Relaxed structures from a DFT study of interstitial Ni in MoTe2 (P63/mmc)

They can include metastable forms and reference structures, such as a clean host or a free molecule. Learned potentials proposed many of the starting structures, and made any amorphous part.

A periodic cell (Mo18NiTe36, charge +2), relaxed in r2SCAN+rVV10:
55
Lattice="10.6266 0 0 5.3133 9.2029 0 0 0 14.1809" pbc="T T T"
Ni 3.537 2.043 0.633
Te 1.687 0.977 1.706
Te 5.4 0.984 1.703
Te 8.859 1.029 1.722
Te 7.092 4.098 1.708
Te 10.628 4.097 1.705
Te 3.549 4.187 1.705
Te 5.317 7.161 1.721
Te 8.859 7.158 1.703
Te 12.402 7.162 1.714
Mo 3.537 2.039 3.432
Mo 7.093 2.058 3.497
Mo 10.609 2.057 3.5
Mo 5.328 5.112 3.498
Mo 8.854 5.11 3.488
Mo 12.377 5.115 3.497
Mo 7.086 8.157 3.499
Mo 10.618 8.159 3.496
Mo 14.165 8.177 3.506
Te 1.789 1.032 5.271
Te 5.297 1.031 5.269
Te 8.855 1.023 5.313
Te 3.541 4.07 5.271
Te 7.092 4.095 5.307
Te 10.621 4.096 5.308
Te 5.314 7.156 5.314
Te 8.858 7.151 5.307
Te 12.398 7.158 5.313
Te 3.542 2.043 8.91
Te 7.086 2.046 8.877
Te 10.622 2.045 8.876
Te 5.316 5.113 8.875
Te 8.855 5.112 8.904
Te 12.392 5.116 8.872
Te 7.082 8.174 8.875
Te 10.627 8.173 8.873
Te 14.169 8.179 8.898
Mo 1.74 1.005 10.687
Mo 5.352 1.001 10.687
Mo 8.859 1.044 10.691
Mo 3.543 4.135 10.686
Mo 7.072 4.084 10.694
Mo 10.649 4.082 10.692
Mo 5.333 7.15 10.69
Mo 8.859 7.183 10.693
Mo 12.386 7.151 10.687
Te 3.541 2.043 12.391
Te 7.083 2.038 12.48
Te 10.622 2.039 12.481
Te 5.308 5.114 12.482
Te 8.854 5.11 12.455
Te 12.396 5.117 12.484
Te 7.076 8.177 12.482
Te 10.631 8.172 12.484
Te 14.165 8.176 12.453

A periodic cell (Mo18NiTe36, charge +2, atomic moments summing to 1.9 μB), relaxed in r2SCAN+rVV10:
55
Lattice="10.6266 0 0 5.3133 9.2029 0 0 0 14.1809" pbc="T T T"
Te 5.314 1.028 1.726
Te 8.891 1.01 1.75
Te 3.543 4.094 1.724
Te 7.091 4.097 1.723
Te 10.63 4.099 1.737
Te 8.86 7.164 1.736
Te 12.407 7.169 1.736
Te 1.727 1.002 1.753
Te 5.315 7.201 1.753
Mo 3.539 2.046 3.511
Mo 7.078 2.047 3.513
Mo 10.618 2.061 3.55
Mo 5.309 5.106 3.513
Mo 8.852 5.114 3.527
Mo 12.404 5.115 3.525
Mo 10.629 8.189 3.526
Mo 7.091 8.169 3.55
Mo 14.162 8.18 3.551
Te 1.78 1.031 5.331
Te 5.313 1.039 5.318
Te 8.845 1.035 5.337
Te 3.551 4.087 5.318
Te 7.079 4.09 5.319
Te 10.633 4.11 5.333
Te 5.315 7.147 5.335
Te 8.872 7.158 5.335
Te 12.394 7.16 5.335
Te 3.545 2.043 8.84
Te 7.067 2.045 8.839
Te 10.625 2.056 8.838
Te 5.307 5.093 8.84
Te 7.094 8.168 8.838
Te 14.16 8.172 8.845
Te 8.86 5.113 8.857
Te 12.388 5.116 8.856
Te 10.627 8.164 8.856
Mo 1.777 1.022 10.624
Mo 5.311 1.014 10.648
Mo 8.848 1.035 10.624
Mo 3.535 4.088 10.648
Mo 7.086 4.088 10.647
Mo 5.322 7.141 10.625
Mo 10.63 4.096 10.661
Mo 8.862 7.156 10.662
Mo 12.399 7.156 10.663
Te 3.532 2.034 12.437
Te 7.08 2.039 12.438
Te 10.624 2.002 12.422
Te 5.31 5.104 12.438
Te 7.048 8.192 12.425
Te 10.628 8.174 12.448
Te 14.211 8.201 12.42
Te 8.848 5.105 12.451
Te 12.397 5.108 12.45
Ni 15.937 9.201 14.177

A periodic cell (Mo18NiTe36), relaxed in r2SCAN+rVV10 with forces of up to 0.11 eV/Å left:
55
Lattice="10.6266 0 0 5.3133 9.2029 0 0 0 14.1809" pbc="T T T"
Ni 3.52 2.034 0.658
Te 1.648 0.955 1.712
Te 5.427 0.974 1.71
Te 3.556 4.213 1.704
Te 8.857 7.154 1.75
Te 8.855 1.032 1.762
Te 7.098 4.098 1.752
Te 10.622 4.096 1.752
Te 5.319 7.154 1.762
Te 12.398 7.159 1.758
Mo 3.532 2.04 3.438
Mo 12.379 5.112 3.548
Mo 10.616 8.158 3.55
Mo 14.163 8.177 3.549
Mo 7.097 2.066 3.558
Mo 10.604 2.061 3.56
Mo 5.336 5.108 3.556
Mo 8.855 5.115 3.55
Mo 7.088 8.151 3.558
Te 1.808 1.044 5.294
Te 5.276 1.045 5.288
Te 3.543 4.049 5.291
Te 12.398 7.157 5.348
Te 8.854 1.022 5.353
Te 7.096 4.098 5.357
Te 10.63 4.098 5.352
Te 5.312 7.155 5.35
Te 8.861 7.159 5.354
Te 7.081 2.042 8.843
Te 10.624 2.042 8.841
Te 5.311 5.11 8.842
Te 8.855 5.112 8.85
Te 12.398 5.112 8.841
Te 7.081 8.177 8.841
Te 10.627 8.18 8.842
Te 14.169 8.179 8.849
Te 3.542 2.044 8.874
Mo 1.756 1.014 10.644
Mo 5.333 1.013 10.649
Mo 8.859 1.031 10.64
Mo 3.545 4.115 10.649
Mo 7.085 4.091 10.637
Mo 10.637 4.09 10.638
Mo 5.322 7.157 10.64
Mo 8.859 7.168 10.639
Mo 12.397 7.158 10.637
Te 3.537 2.042 12.415
Te 7.087 2.045 12.437
Te 10.622 2.042 12.437
Te 5.317 5.114 12.437
Te 8.856 5.111 12.429
Te 12.391 5.118 12.439
Te 7.081 8.174 12.438
Te 10.629 8.17 12.439
Te 14.167 8.177 12.429

A periodic cell (Mo18NiTe36, atomic moments summing to 1.9 μB), relaxed in r2SCAN+rVV10:
55
Lattice="10.6266 0 0 5.3133 9.2029 0 0 0 14.1809" pbc="T T T"
Ni 3.532 2.034 0.651
Te 1.66 0.963 1.726
Te 5.411 0.975 1.732
Te 8.852 1.029 1.744
Te 7.111 4.112 1.7
Te 10.625 4.109 1.709
Te 3.55 4.196 1.722
Te 5.315 7.154 1.74
Te 8.864 7.152 1.708
Te 12.395 7.156 1.72
Mo 3.528 2.038 3.443
Mo 7.103 2.112 3.518
Mo 10.587 2.1 3.521
Mo 5.369 5.098 3.516
Mo 8.866 5.122 3.512
Mo 12.354 5.126 3.518
Mo 7.106 8.118 3.52
Mo 10.613 8.12 3.52
Mo 14.146 8.159 3.516
Te 1.772 1.025 5.264
Te 5.301 1.031 5.259
Te 8.849 1.022 5.31
Te 3.544 4.07 5.263
Te 7.11 4.109 5.343
Te 10.624 4.106 5.335
Te 5.31 7.149 5.311
Te 8.864 7.149 5.336
Te 12.398 7.153 5.33
Te 3.542 2.043 8.897
Te 7.085 2.045 8.861
Te 10.623 2.044 8.859
Te 5.316 5.112 8.86
Te 8.856 5.113 8.889
Te 12.394 5.113 8.859
Te 7.081 8.176 8.86
Te 10.627 8.175 8.86
Te 14.168 8.179 8.886
Mo 1.744 1.008 10.668
Mo 5.345 1.005 10.67
Mo 8.858 1.044 10.671
Mo 3.544 4.127 10.67
Mo 7.072 4.083 10.671
Mo 10.646 4.082 10.671
Mo 5.331 7.15 10.669
Mo 8.857 7.182 10.671
Mo 12.385 7.15 10.666
Te 3.541 2.043 12.408
Te 14.167 8.178 12.448
Te 7.085 2.041 12.47
Te 10.623 2.041 12.47
Te 5.312 5.114 12.469
Te 8.856 5.112 12.451
Te 12.395 5.118 12.469
Te 7.077 8.178 12.47
Te 10.631 8.173 12.47

A periodic cell (Mo18NiTe36, charge +1, atomic moments summing to 0.9 μB), relaxed in r2SCAN+rVV10:
55
Lattice="10.6266 0 0 5.3133 9.2029 0 0 0 14.1809" pbc="T T T"
Ni 3.532 2.038 0.64
Te 1.671 0.967 1.707
Te 5.411 0.978 1.701
Te 8.856 1.028 1.727
Te 7.094 4.098 1.719
Te 10.625 4.096 1.718
Te 3.55 4.197 1.702
Te 5.316 7.158 1.726
Te 8.858 7.156 1.717
Te 12.4 7.16 1.722
Mo 3.536 2.04 3.437
Mo 7.096 2.06 3.516
Mo 10.606 2.059 3.519
Mo 5.332 5.114 3.515
Mo 8.856 5.113 3.508
Mo 12.378 5.115 3.514
Mo 7.086 8.154 3.518
Mo 10.62 8.159 3.513
Mo 14.165 8.177 3.516
Te 1.794 1.036 5.277
Te 5.291 1.035 5.274
Te 8.853 1.022 5.323
Te 3.542 4.064 5.274
Te 7.094 4.097 5.322
Te 10.625 4.097 5.322
Te 5.312 7.156 5.323
Te 8.859 7.155 5.322
Te 12.399 7.158 5.323
Te 3.542 2.044 8.903
Te 7.086 2.046 8.864
Te 10.622 2.044 8.864
Te 5.316 5.112 8.864
Te 8.856 5.113 8.894
Te 12.394 5.115 8.863
Te 7.081 8.174 8.863
Te 10.627 8.175 8.863
Te 14.168 8.179 8.889
Mo 1.741 1.005 10.672
Mo 5.349 1.003 10.674
Mo 8.857 1.042 10.675
Mo 3.543 4.132 10.673
Mo 7.073 4.084 10.677
Mo 10.647 4.082 10.676
Mo 5.33 7.149 10.675
Mo 8.858 7.181 10.676
Mo 12.386 7.151 10.672
Te 3.539 2.043 12.399
Te 7.086 2.041 12.471
Te 10.621 2.039 12.47
Te 5.312 5.115 12.472
Te 8.856 5.112 12.454
Te 12.395 5.119 12.473
Te 7.076 8.176 12.471
Te 10.632 8.172 12.473
Te 14.167 8.178 12.454

A periodic cell (Mo18NiTe36, charge -2), relaxed in r2SCAN+rVV10 with forces of up to 0.13 eV/Å left:
55
Lattice="10.6266 0 0 5.3133 9.2029 0 0 0 14.1809" pbc="T T T"
Te 1.856 1.07 1.717
Te 8.77 1.06 1.724
Te 10.639 4.182 1.658
Te 5.301 7.071 1.723
Te 8.945 7.123 1.664
Te 12.319 7.113 1.663
Te 5.321 1.014 1.792
Te 3.536 4.105 1.79
Te 7.147 4.129 1.798
Ni 0.018 0.014 2.929
Mo 10.584 2.32 3.543
Mo 7.302 8.005 3.541
Mo 13.928 8.033 3.541
Mo 3.551 2.053 3.563
Mo 7.072 2.066 3.569
Mo 5.322 5.091 3.566
Mo 12.325 5.142 3.557
Mo 8.985 5.178 3.563
Mo 10.622 8.106 3.56
Te 1.717 0.99 5.233
Te 5.32 1.016 5.344
Te 8.871 0.998 5.265
Te 3.536 4.102 5.341
Te 7.141 4.124 5.335
Te 5.304 7.178 5.264
Te 12.341 7.126 5.446
Te 10.648 4.153 5.457
Te 8.921 7.14 5.452
Te 3.539 2.039 8.816
Te 7.073 2.044 8.813
Te 10.625 2.045 8.832
Te 5.308 5.102 8.812
Te 8.848 5.112 8.839
Te 12.398 5.113 8.832
Te 7.087 8.186 8.825
Te 10.624 8.179 8.831
Te 14.177 8.186 8.85
Mo 1.78 1.029 10.627
Mo 5.314 1.03 10.621
Mo 8.844 1.056 10.63
Mo 3.552 4.085 10.62
Mo 7.066 4.08 10.621
Mo 10.633 4.091 10.626
Mo 5.341 7.139 10.625
Mo 8.854 7.171 10.628
Mo 12.399 7.163 10.628
Te 3.543 2.044 12.425
Te 7.067 2.049 12.432
Te 10.629 2.047 12.425
Te 5.308 5.097 12.428
Te 8.847 5.108 12.416
Te 12.402 5.109 12.419
Te 7.086 8.184 12.426
Te 10.625 8.18 12.423
Te 14.179 8.182 12.406

A periodic cell (Mo18NiTe36, charge -1, atomic moments summing to 1 μB), relaxed in r2SCAN+rVV10 with forces of up to 0.16 eV/Å left:
55
Lattice="10.6266 0 0 5.3133 9.2029 0 0 0 14.1809" pbc="T T T"
Te 1.861 1.073 1.72
Te 8.767 1.058 1.72
Te 10.639 4.183 1.67
Te 5.3 7.064 1.717
Te 8.944 7.122 1.671
Te 12.32 7.114 1.682
Te 5.324 1.022 1.783
Te 3.542 4.103 1.784
Te 7.135 4.12 1.796
Ni 0.013 0.009 2.936
Mo 10.592 2.304 3.537
Mo 7.292 8.015 3.534
Mo 13.943 8.045 3.542
Mo 3.565 2.059 3.564
Mo 7.067 2.066 3.57
Mo 5.32 5.086 3.57
Mo 12.343 5.129 3.561
Mo 8.958 5.168 3.562
Mo 10.617 8.127 3.561
Te 1.73 0.997 5.24
Te 8.871 1.005 5.273
Te 7.131 4.117 5.343
Te 5.308 7.177 5.274
Te 5.32 1.023 5.354
Te 3.541 4.098 5.353
Te 10.641 4.15 5.446
Te 8.915 7.14 5.443
Te 12.34 7.126 5.438
Te 3.539 2.041 8.824
Te 7.082 2.043 8.819
Te 10.624 2.042 8.829
Te 5.311 5.111 8.817
Te 8.852 5.112 8.836
Te 12.397 5.112 8.829
Te 7.082 8.182 8.828
Te 10.624 8.181 8.831
Te 14.17 8.182 8.836
Mo 1.773 1.026 10.626
Mo 5.32 1.028 10.62
Mo 8.854 1.035 10.627
Mo 3.548 4.095 10.619
Mo 7.078 4.088 10.619
Mo 10.633 4.091 10.624
Mo 5.324 7.155 10.625
Mo 8.856 7.167 10.626
Mo 12.399 7.16 10.626
Te 3.544 2.046 12.416
Te 7.077 2.047 12.423
Te 10.625 2.045 12.422
Te 5.311 5.106 12.42
Te 8.849 5.108 12.412
Te 12.4 5.108 12.416
Te 7.082 8.181 12.424
Te 10.625 8.182 12.419
Te 14.171 8.179 12.415

A periodic cell (Mo38NiTe76), relaxed in r2SCAN+rVV10:
115
Lattice="-12.3977 -9.2029 0 -14.1688 6.1353 0 -7.0844 0 -14.1809" pbc="T T T"
Ni -30.113 -1.023 -13.537
Te -17.826 -8.246 -12.502
Te -19.497 -5.103 -12.456
Te -15.938 -4.978 -12.503
Te -28.222 -2.11 -12.502
Te -26.55 1.034 -12.458
Te -17.71 4.073 -12.455
Te -26.554 -5.137 -12.436
Te -23.026 -5.111 -12.432
Te -24.77 -2.044 -12.437
Te -21.251 -2.039 -12.432
Te -17.723 -2.021 -12.438
Te -14.153 -2.021 -12.437
Te -10.623 -2.041 -12.432
Te -23.022 1.021 -12.431
Te -19.487 1.025 -12.431
Te -15.938 1.022 -12.431
Te -12.397 1.024 -12.431
Te -8.883 1.026 -12.436
Te -21.267 4.07 -12.437
Mo -15.94 -7.157 -10.761
Mo -19.505 -7.137 -10.653
Mo -28.343 -4.119 -10.653
Mo -17.739 -4.08 -10.655
Mo -14.139 -4.08 -10.654
Mo -26.545 -1 -10.654
Mo -19.476 5.084 -10.653
Mo -24.799 -4.088 -10.641
Mo -21.254 -4.086 -10.641
Mo -23.018 -1.022 -10.633
Mo -19.484 -1.015 -10.633
Mo -15.939 -1.025 -10.641
Mo -12.392 -1.014 -10.631
Mo -8.852 -1.019 -10.64
Mo -24.793 2.046 -10.641
Mo -21.258 2.042 -10.63
Mo -17.712 2.044 -10.641
Mo -14.164 2.038 -10.631
Mo -10.636 2.048 -10.63
Te -17.68 -8.162 -8.914
Te -15.94 -5.146 -8.915
Te -28.368 -2.025 -8.914
Te -23.026 -5.105 -8.841
Te -19.482 -5.112 -8.847
Te -12.396 -5.11 -8.847
Te -17.71 -2.05 -8.844
Te -24.801 -2.041 -8.845
Te -21.252 -2.044 -8.837
Te -14.167 -2.05 -8.843
Te -10.621 -2.044 -8.842
Te -23.027 1.023 -8.836
Te -19.48 1.025 -8.837
Te -15.943 1.019 -8.841
Te -12.397 1.022 -8.829
Te -8.852 1.028 -8.843
Te -21.248 4.096 -8.842
Te -17.71 4.091 -8.846
Te -14.173 4.093 -8.844
Te -19.482 -7.159 -5.355
Te -15.944 -7.156 -5.354
Te -12.405 -7.16 -5.354
Te -24.8 -4.092 -5.354
Te -21.254 -4.091 -5.354
Te -17.712 -4.091 -5.353
Te -14.171 -4.091 -5.352
Te -10.63 -4.088 -5.353
Te -19.482 -1.024 -5.354
Te -15.941 -1.024 -5.354
Te -12.399 -1.023 -5.355
Te -8.857 -1.023 -5.352
Te -5.315 -1.021 -5.355
Te -21.255 2.047 -5.354
Te -17.715 2.043 -5.354
Te -14.172 2.045 -5.354
Te -10.628 2.046 -5.353
Te -15.945 5.114 -5.353
Te -23.027 -1.023 -5.329
Mo -14.175 -8.178 -3.555
Mo -23.026 -5.111 -3.557
Mo -19.484 -5.116 -3.557
Mo -15.942 -5.113 -3.556
Mo -12.399 -5.114 -3.557
Mo -17.711 -2.045 -3.556
Mo -14.17 -2.045 -3.557
Mo -10.63 -2.044 -3.556
Mo -7.084 -2.044 -3.557
Mo -19.485 1.022 -3.556
Mo -15.942 1.021 -3.558
Mo -12.4 1.023 -3.559
Mo -8.856 1.023 -3.558
Mo -5.314 1.023 -3.557
Mo -17.714 4.09 -3.559
Mo -14.172 4.089 -3.557
Mo -8.858 -5.093 -3.549
Mo -24.815 -2.055 -3.55
Mo -21.239 -2.055 -3.549
Te -15.946 -7.156 -1.759
Te -12.41 -7.157 -1.757
Te -24.802 -4.099 -1.758
Te -21.252 -4.099 -1.758
Te -17.713 -4.091 -1.759
Te -14.171 -4.089 -1.76
Te -10.634 -4.084 -1.757
Te -7.081 -4.084 -1.758
Te -23.027 -1.023 -1.78
Te -19.476 -1.021 -1.757
Te -15.94 -1.022 -1.76
Te -12.401 -1.019 -1.761
Te -8.857 -1.021 -1.76
Te -5.314 -1.021 -1.761
Te -17.712 2.046 -1.761
Te -14.172 2.043 -1.762
Te -10.629 2.043 -1.763
Te -7.085 2.042 -1.76
Te -15.945 5.112 -1.761

A periodic cell (Mo38NiTe76, charge +1, atomic moments summing to 0.9 μB), relaxed in r2SCAN+rVV10:
115
Lattice="-12.3977 -9.2029 0 -14.1688 6.1353 0 -7.0844 0 -14.1809" pbc="T T T"
Ni -30.109 -1.024 -13.534
Te -17.814 -8.237 -12.462
Te -15.94 -4.994 -12.463
Te -28.235 -2.105 -12.462
Te -26.549 1.033 -12.451
Te -26.546 -5.144 -12.431
Te -23.027 -5.112 -12.425
Te -19.5 -5.102 -12.447
Te -24.76 -2.048 -12.433
Te -21.25 -2.039 -12.427
Te -17.725 -2.013 -12.433
Te -14.151 -2.012 -12.433
Te -10.624 -2.041 -12.428
Te -23.021 1.017 -12.428
Te -19.488 1.023 -12.427
Te -15.937 1.021 -12.426
Te -12.397 1.024 -12.426
Te -8.893 1.025 -12.432
Te -21.275 4.063 -12.433
Te -17.711 4.07 -12.447
Mo -15.938 -7.157 -10.731
Mo -19.508 -7.139 -10.651
Mo -28.339 -4.121 -10.651
Mo -17.737 -4.076 -10.651
Mo -14.139 -4.076 -10.654
Mo -26.54 -1.005 -10.653
Mo -19.48 5.083 -10.653
Mo -24.797 -4.088 -10.631
Mo -21.252 -4.086 -10.634
Mo -23.016 -1.022 -10.625
Mo -19.484 -1.015 -10.625
Mo -15.938 -1.025 -10.633
Mo -12.39 -1.014 -10.625
Mo -8.853 -1.019 -10.634
Mo -24.792 2.044 -10.638
Mo -21.258 2.039 -10.626
Mo -17.712 2.044 -10.636
Mo -14.164 2.036 -10.623
Mo -10.636 2.049 -10.622
Te -17.692 -8.17 -8.898
Te -15.938 -5.131 -8.899
Te -28.354 -2.034 -8.898
Te -23.026 -5.104 -8.831
Te -19.483 -5.112 -8.839
Te -12.394 -5.11 -8.842
Te -24.797 -2.041 -8.834
Te -21.252 -2.045 -8.826
Te -17.711 -2.047 -8.834
Te -14.165 -2.048 -8.835
Te -10.62 -2.046 -8.834
Te -23.028 1.023 -8.827
Te -19.481 1.025 -8.828
Te -15.945 1.018 -8.832
Te -12.397 1.021 -8.819
Te -8.855 1.027 -8.833
Te -21.251 4.093 -8.835
Te -17.712 4.089 -8.841
Te -14.172 4.09 -8.834
Te -19.485 -7.162 -5.329
Te -15.944 -7.16 -5.327
Te -12.41 -7.161 -5.33
Te -24.805 -4.099 -5.328
Te -21.256 -4.098 -5.326
Te -17.712 -4.095 -5.327
Te -14.171 -4.094 -5.326
Te -10.635 -4.087 -5.325
Te -23.031 -1.025 -5.297
Te -19.481 -1.025 -5.327
Te -15.942 -1.027 -5.327
Te -12.4 -1.023 -5.327
Te -8.858 -1.023 -5.324
Te -5.316 -1.023 -5.328
Te -21.255 2.048 -5.326
Te -17.719 2.042 -5.323
Te -14.176 2.042 -5.327
Te -10.631 2.045 -5.323
Te -15.948 5.111 -5.324
Mo -14.178 -8.181 -3.526
Mo -23.031 -5.112 -3.524
Mo -19.485 -5.12 -3.529
Mo -15.944 -5.117 -3.529
Mo -12.401 -5.117 -3.525
Mo -8.861 -5.086 -3.52
Mo -24.828 -2.062 -3.522
Mo -21.234 -2.062 -3.521
Mo -17.712 -2.049 -3.528
Mo -14.171 -2.048 -3.53
Mo -10.633 -2.043 -3.526
Mo -7.085 -2.044 -3.526
Mo -19.49 1.018 -3.523
Mo -15.945 1.018 -3.529
Mo -12.406 1.02 -3.528
Mo -8.859 1.022 -3.528
Mo -5.317 1.021 -3.53
Mo -17.718 4.089 -3.527
Mo -14.177 4.085 -3.526
Te -23.03 -1.025 -1.784
Te -15.95 -7.158 -1.731
Te -12.416 -7.161 -1.728
Te -24.809 -4.102 -1.728
Te -21.248 -4.104 -1.729
Te -17.712 -4.095 -1.732
Te -14.174 -4.091 -1.732
Te -10.637 -4.079 -1.727
Te -7.083 -4.081 -1.728
Te -19.473 -1.028 -1.729
Te -15.94 -1.025 -1.733
Te -12.405 -1.022 -1.73
Te -8.858 -1.02 -1.731
Te -5.315 -1.02 -1.73
Te -17.714 2.042 -1.732
Te -14.176 2.04 -1.731
Te -10.632 2.041 -1.732
Te -7.085 2.039 -1.732
Te -15.948 5.109 -1.73

A periodic cell (Mo38NiTe76, charge -1, atomic moments summing to 0.9 μB), relaxed in r2SCAN+rVV10:
115
Lattice="-12.3977 -9.2029 0 -14.1688 6.1353 0 -7.0844 0 -14.1809" pbc="T T T"
Te -17.599 -8.127 -12.476
Te -19.47 -4.97 -12.505
Te -10.722 -2.105 -12.496
Te -8.923 1.065 -12.469
Te -21.24 4.011 -12.469
Te -17.574 4.035 -12.498
Te -26.51 -5.109 -12.394
Te -22.989 -5.074 -12.408
Te -15.934 -5.083 -12.416
Te -28.301 -2.056 -12.405
Te -24.774 -2.031 -12.412
Te -21.242 -1.992 -12.402
Te -17.686 -2.014 -12.4
Te -14.167 -2.044 -12.405
Te -26.58 1.006 -12.395
Te -23.037 1.037 -12.401
Te -19.432 1.042 -12.405
Te -15.893 1.021 -12.41
Te -12.383 1.013 -12.406
Ni -7.055 0.02 -11.255
Mo -15.88 -7.118 -10.623
Mo -19.47 -6.872 -10.649
Mo -28.314 -4.118 -10.612
Mo -24.748 -4.06 -10.606
Mo -17.723 -4.071 -10.615
Mo -14.181 -4.083 -10.606
Mo -21.2 -4.044 -10.615
Mo -9.062 -1.161 -10.645
Mo -12.377 -1.052 -10.61
Mo -26.544 -1.042 -10.603
Mo -23.026 -1.001 -10.606
Mo -19.455 -0.994 -10.609
Mo -15.911 -1.007 -10.605
Mo -21.23 2.019 -10.619
Mo -14.135 2.039 -10.606
Mo -24.832 2.072 -10.609
Mo -17.633 2.075 -10.611
Mo -10.636 2.082 -10.62
Mo -19.234 4.97 -10.647
Te -17.72 -8.187 -8.938
Te -8.814 1.015 -8.923
Te -21.234 4.115 -8.911
Te -22.978 -5.095 -8.816
Te -15.944 -5.108 -8.808
Te -12.409 -5.124 -8.817
Te -28.331 -2.051 -8.817
Te -24.771 -2.033 -8.796
Te -21.238 -2 -8.818
Te -17.69 -2.022 -8.82
Te -14.162 -2.044 -8.808
Te -15.897 1.025 -8.804
Te -12.359 1.018 -8.816
Te -23.02 1.054 -8.822
Te -19.445 1.055 -8.819
Te -14.118 4.097 -8.823
Te -19.467 -5.017 -8.738
Te -10.684 -2.082 -8.736
Te -17.613 4.059 -8.737
Te -19.481 -7.157 -5.346
Te -15.941 -7.158 -5.343
Te -12.4 -7.158 -5.331
Te -24.795 -4.09 -5.33
Te -21.256 -4.087 -5.335
Te -17.707 -4.085 -5.334
Te -14.168 -4.088 -5.334
Te -10.63 -4.094 -5.336
Te -23.026 -1.023 -5.336
Te -19.481 -1.021 -5.339
Te -15.94 -1.022 -5.334
Te -12.401 -1.022 -5.335
Te -8.854 -1.022 -5.344
Te -5.313 -1.023 -5.344
Te -21.253 2.045 -5.348
Te -17.71 2.042 -5.335
Te -14.167 2.048 -5.336
Te -10.625 2.046 -5.343
Te -15.935 5.114 -5.329
Mo -14.173 -8.177 -3.535
Mo -23.023 -5.115 -3.536
Mo -19.48 -5.114 -3.544
Mo -15.94 -5.114 -3.54
Mo -12.399 -5.113 -3.535
Mo -8.853 -5.111 -3.543
Mo -24.796 -2.044 -3.534
Mo -21.252 -2.042 -3.54
Mo -17.712 -2.043 -3.536
Mo -14.171 -2.043 -3.536
Mo -10.627 -2.044 -3.545
Mo -7.085 -2.048 -3.546
Mo -19.486 1.023 -3.542
Mo -15.938 1.022 -3.538
Mo -12.397 1.023 -3.541
Mo -8.854 1.023 -3.546
Mo -5.315 1.023 -3.545
Mo -17.714 4.089 -3.541
Mo -14.167 4.087 -3.532
Te -15.947 -7.155 -1.743
Te -12.399 -7.157 -1.737
Te -24.793 -4.091 -1.736
Te -21.246 -4.088 -1.745
Te -17.71 -4.092 -1.741
Te -14.171 -4.088 -1.74
Te -10.622 -4.087 -1.745
Te -7.084 -4.089 -1.744
Te -23.021 -1.018 -1.743
Te -19.483 -1.019 -1.74
Te -15.941 -1.02 -1.737
Te -12.395 -1.022 -1.741
Te -8.853 -1.023 -1.749
Te -5.318 -1.021 -1.748
Te -17.713 2.043 -1.745
Te -14.166 2.04 -1.738
Te -10.623 2.04 -1.745
Te -7.083 2.045 -1.745
Te -15.943 5.112 -1.739

A periodic cell (Mo18NiTe36), relaxed in r2SCAN+rVV10 with forces of up to 0.15 eV/Å left:
55
Lattice="10.6266 0 0 5.3133 9.2029 0 0 0 14.1809" pbc="T T T"
Te 1.748 0.99 1.78
Te 5.292 0.995 1.778
Te 8.835 0.99 1.783
Te 3.52 4.064 1.782
Te 7.061 4.063 1.779
Te 10.602 4.056 1.784
Te 5.292 7.133 1.784
Te 8.831 7.13 1.786
Te 12.376 7.129 1.784
Mo 3.514 2.008 3.572
Mo 7.057 2.013 3.571
Mo 10.603 2.004 3.576
Mo 5.288 5.082 3.573
Mo 8.825 5.076 3.574
Mo 12.37 5.077 3.573
Mo 10.601 8.146 3.575
Mo 14.143 8.145 3.578
Mo 7.055 8.15 3.578
Te 1.754 0.994 5.375
Te 5.292 0.995 5.367
Te 8.831 0.994 5.37
Te 3.521 4.06 5.364
Te 7.061 4.06 5.368
Te 10.604 4.056 5.364
Te 5.292 7.128 5.373
Te 8.833 7.128 5.365
Te 12.376 7.126 5.367
Te 10.612 2.009 8.841
Te 8.896 5.109 8.758
Te 12.332 5.101 8.764
Te 7.073 8.143 8.838
Te 10.613 8.087 8.766
Te 14.135 8.135 8.838
Te 3.559 2.026 8.929
Te 7.063 2.029 8.917
Te 5.305 5.065 8.918
Mo 1.744 0.977 10.634
Mo 8.866 0.967 10.631
Mo 10.619 4.1 10.636
Mo 8.884 7.107 10.634
Mo 12.339 7.094 10.633
Mo 5.294 7.16 10.63
Mo 5.325 0.762 10.66
Mo 3.338 4.188 10.659
Mo 7.283 4.184 10.657
Ni 5.306 3.039 11.248
Te 10.613 2.012 12.42
Te 7.078 8.14 12.419
Te 14.128 8.13 12.422
Te 3.459 1.965 12.477
Te 7.163 1.966 12.493
Te 8.917 5.121 12.511
Te 12.304 5.117 12.508
Te 5.312 5.187 12.494
Te 10.611 8.056 12.504

A periodic cell (Mo18NiTe36, charge +1, atomic moments summing to 0.9 μB), relaxed in r2SCAN+rVV10:
55
Lattice="10.6266 0 0 5.3133 9.2029 0 0 0 14.1809" pbc="T T T"
Te 7.086 4.171 1.613
Te 5.37 7.145 1.611
Te 8.799 7.145 1.604
Te 1.774 1.048 1.694
Te 3.554 4.116 1.682
Te 10.629 4.111 1.69
Te 5.33 1.028 1.776
Te 8.827 1.021 1.78
Te 12.396 7.192 1.776
Mo 3.526 2.083 3.481
Mo 10.633 2.07 3.481
Mo 7.072 2.307 3.501
Mo 5.346 5.147 3.478
Mo 8.822 5.148 3.482
Mo 12.405 5.098 3.481
Mo 10.404 8.065 3.493
Mo 14.377 8.057 3.498
Mo 7.083 8.158 3.481
Ni 7.084 0.014 4.044
Te 1.771 1.038 5.272
Te 5.236 1.073 5.338
Te 8.927 1.075 5.336
Te 3.565 4.119 5.28
Te 10.62 4.11 5.275
Te 12.389 7.086 5.34
Te 7.086 4.195 5.363
Te 5.39 7.133 5.362
Te 8.787 7.137 5.365
Te 3.527 2.052 8.888
Te 7.072 2.05 8.886
Te 10.616 2.051 8.887
Te 5.298 5.119 8.894
Te 8.847 5.118 8.891
Te 12.386 5.115 8.887
Te 7.071 8.19 8.894
Te 10.615 8.187 8.887
Te 14.156 8.186 8.886
Mo 1.761 1.038 10.69
Mo 5.304 1.034 10.685
Mo 8.848 1.032 10.685
Mo 3.531 4.097 10.688
Mo 7.078 4.095 10.686
Mo 10.621 4.096 10.688
Mo 5.301 7.171 10.689
Mo 8.851 7.169 10.687
Mo 12.39 7.166 10.684
Te 3.534 2.048 12.479
Te 7.072 2.047 12.476
Te 10.606 2.047 12.48
Te 5.298 5.114 12.466
Te 8.847 5.115 12.466
Te 12.384 5.121 12.477
Te 7.073 8.189 12.467
Te 10.617 8.186 12.474
Te 14.152 8.187 12.476
